Computed values

Compound  Space group  System  lab value  Functional  Volume [Å³ per atom]
3C-SiC  F-43m  +2% uniaxial strain along [001]  unstrained SiC (F-43m): volume = 10.35 Å³/atom (diffraction)  GFN1-xTB (tight binding)  11.4
MgO2Zn  P3m1  +2% (0001) biaxial strain  -  DFT (PBEsol)  12.0
NbSi4W  Cmmm  -  -  DFT (PBEsol)  13.9
CsCl-type InPd  -  -  -  PET-OMat-S (machine-learned potential)  18.1
β-PbO2  P42/mnm  at 3 GPa  PbO2 (P42/mnm) at ambient pressure: volume = 13.88 Å³/atom (diffraction)  DFT (r2SCAN)  13.9
L12 HfIr3  -  -  volume = 15.23 Å³/atom (diffraction)  DFT (PBE)  15.6
rubidium arsenide (Rb3As)  P6_3/mmc  -  -  DFT (PBEsol)  41.8
zinc-blende InP  F-43m  at 2 GPa  InP (F-43m) at ambient pressure: volume = 25.27 Å³/atom (diffraction)  WC  24.6
TiPdGe  F-43m  at 20 GPa  TiPdGe (P-62m) at ambient pressure: volume = 15.52 Å³/atom (293 K, diffraction)  DFT-LDA  15.0
magnesium arsenide (Mg3As2)  C2/m  -  Mg3As2 (Pn-3m): volume = 22.70 Å³/atom (diffraction)  DFT-LDA  20.4
wurtzite zinc oxide  P6_3mc  +2% strain applied along the [0001] axis  unstrained ZnO (P63mc): volume = 11.80 Å³/atom (diffraction)  PET-OMAD-S+D3(BJ) (machine-learned potential)  11.7
shandite-type Ni3S2Sn2  R-3m  -2.4% strain applied along the [0001] axis  unstrained Ni3S2Sn2 (R-3m): volume = 16.25 Å³/atom (diffraction)  DFT (r2SCAN)  16.2
GaInN2  P3m1  -3% (0001) biaxial strain  -  PET-MAD-S 1.6+D3(BJ) (machine-learned potential)  12.8
hexagonal tantalum diboride  -  -  volume = 8.81 Å³/atom (diffraction)  DFT (PBE)  9.2
rock-salt strontium telluride  -  -  -  DFT (PBEsol)  36.0
hcp Ag  P63/mmc  started as hcp  volume = 17.81 Å³/atom (diffraction)  PET-MAD-S 1.6 (machine-learned potential)  17.5